DFT results

According to SCAN, CoRuSi₄ (No. 123) (at 16 GPa) has an electronic density of states near the Fermi level (within about 0.2 eV) of 0.334 states/eV per atom. According to PBE, β-Zn2V2O7 (C2/m) has an a-axis lattice constant of 7.057 Å, a b-axis lattice constant of 8.468 Å, a c of 5.082 Å, a ρ of 3.986 g/cm3, a mean nearest-neighbor separation of 1.770 Å and an angle β between the conventional lattice vectors a and c of 109.0 degrees. According to PBE, PbZn4Se5 (I4/mmm) (at 4.5 GPa) has an a-axis lattice constant of 3.910 Å, a c of 26.71 Å, a ρ of 7.023 g/cm3, a mean nearest-neighbor separation of 2.590 Å, a shortest Pb–X distance (X in the first shell) of 2.765 Å and a longest center-to-vertex distance in the Pb coordination polyhedron of 2.884 Å. According to r2SCAN, a two-dimensional crystal of GeSb₂Se₂Te₂ (remark: doubtful) has an E_vac − E_VBM of 5.35 eV. According to PBE, Ti3NiSi4 (Pmc21) (+1% biaxial strain in the (001) plane) has a volume of 14.5 Å^3/atom. According to PBE, C₃NbTa₂ (No. 26) has a formation energy per atom of -0.16 eV/atom. At the MACE-MPA-0 (machine-learned potential) level, CuFeRe₂ (No. 25) shows a Hill-averaged shear modulus GH of 75.91 GPa, a VRH-averaged elastic modulus E of 207.8 GPa, a ν_VRH of 0.369, a longitudinal sound speed in the polycrystalline material of 4.887 km/s, a vt (polycrystal) of 2.229 km/s and an elastic Debye temperature θD of 315.2 K. According to rSCAN, Nb₄Se₁₅Ta₂ (No. 8) (remark: doubtful: the gap is so narrow that the bands may be inverted) has a direction-averaged hole mass mh (harmonic mean) of 1.122 m0. According to r2SCAN, MoZn3 (Pm-3m) has a K0 of 154 GPa. At the PBE level, GeN₂Sn (No. 46) (-1% biaxial strain in the (001) plane) shows a longest center-to-vertex distance in the Ge coordination polyhedron of 1.913 Å and a strain perpendicular to the (001) plane of 0.407 %. According to PET-OMat-S (machine-learned potential), NiAs-type MnSe (P63/mmc) has a wavenumber of the lowest-lying optical phonon at the Brillouin zone centre (negative if imaginary) of 127.5 cm-1. At the LAK level, HfSi₄Ti₃ (No. 11) (-2.25% uniaxial strain along [100], other dimensions held) shows a calculated band gap of 0.00 eV. At the r2SCAN level, AlGaIn₂O₆ (No. 146) (+3% uniaxial strain along [11-20]) shows a calculated Eg^dir of 2.697 eV. According to PBEsol, chromium sesquioxide (Cr₂O₃) (No. 167) (-1% biaxial strain in the (10-10) plane) (remark: doubtful) has a direction-averaged hole mass mh (harmonic mean) of 5.383 m0. At the PBEsol level, Hg₃SSeTe (No. 156) shows a volume of 29.6 Å^3/atom. According to PBEsol, Cd₂Hg₂Se₃Te (No. 6) (+6.75% shear strain between [100] and [001]) has an energy difference ΔE with respect to the unstrained lattice of 4.963 meV atom⁻¹ and a shear stress τ of 0.780 GPa. At the r2SCAN level, Cr₄O₈PdZn (No. 216) shows a maximum local spin moment of 2.880 μB. At the MACE-MPA-0 (machine-learned potential) level, TaAl12 (Im-3) shows a formation energy per atom of -0.08 eV/atom. Experiment gives MgTiO3 (R-3) a volume of 10.25 Å³/atom (diffraction). According to PBEsol, geikielite (MgTiO3) (R-3) has a volume of 10.2 Å^3/atom. In experiments on LaSe (Fm-3m), the Debye temperature is 231 K (NaCl type, calorimetric, from specific heat at helium temperatures). At the PBE level, rock-salt lanthanum monoselenide shows a second-order elastic constant C44 of 16.15 GPa, a ν_VRH of 0.302, a longitudinal sound speed in the polycrystalline material of 4.186 km/s, a vt (polycrystal) of 2.231 km/s and an elastic Debye temperature θD of 243.0 K. When Tl2CO3 (C2/m) is measured, the density is 7.11 g/cm³ (monoclinic, 298 K). According to r2SCAN, dithallium carbonate (Tl₂CO₃) (No. 12) has an a-axis lattice constant of 11.02 Å, a b-axis lattice constant of 5.531 Å, a c of 6.923 Å, a ρ of 7.497 g/cm3, a mean nearest-neighbor separation of 1.777 Å and an angle β between the conventional lattice vectors a and c of 100.2 degrees. At the r2SCAN level, SrCu2S2 (I4/mmm) (remark: doubtful) shows a K0 of 77 GPa. At the AM05 level, CGeSiSn (No. 156) shows a formation energy per atom of 0.40 eV/atom. According to r2SCAN, Mo2Rh3 (P-3m1) has a ρ of 11.35 g/cm3, a mean nearest-neighbor separation of 2.682 Å, an a-axis lattice constant of 2.730 Å, a c of 22.70 Å and a mean bond length between the Rh site and its 12 nearest neighbours of 2.712 Å. According to PBEsol, TiCoCuAl (P4mm) has an a-axis lattice constant of 2.806 Å, a c of 6.431 Å, a ρ of 6.471 g/cm3 and a mean nearest-neighbor separation of 2.495 Å. At the PBEsol level, tetragonal rutile vanadium(IV) oxide shows a net magnetic moment μ of 0.33 μB/atom. At the PET-OMat-S (machine-learned potential) level, CoPd₂Si₆ (No. 71) shows a formation energy per atom of -0.30 eV/atom. According to AM05, NaSb (No. 123) has a mean Fermi velocity ⟨vF⟩ of 10.48 10⁵ m/s. At the r2SCAN level, N₆NbTa₂V₃ (No. 174) (+3% biaxial strain in the (0001) plane) shows an energy difference ΔE with respect to the unstrained lattice of 37.84 meV atom⁻¹ and an average in-plane normal stress (+ tensile, − compressive) of 18.79 GPa. According to LDA, GeO₈Si₃ (No. 47) (at 10 GPa) has a volume of 7.9 Å^3/atom. According to LDA, AlGaInP₃ (No. 44) (remark: doubtful: it includes the strain energy of another functional's geometry) has a formation energy per atom of -0.39 eV/atom. At the PET-OMat-S (machine-learned potential) level, CeH₄Pr (No. 166) shows a Hill-averaged shear modulus GH of 33.07 GPa, a VRH-averaged elastic modulus E of 84.19 GPa, a second-order elastic constant C11 of 115.2 GPa, a second-order elastic constant C12 of 39.95 GPa, a second-order elastic constant C13 of 29.31 GPa and a second-order elastic constant C33 of 128.3 GPa.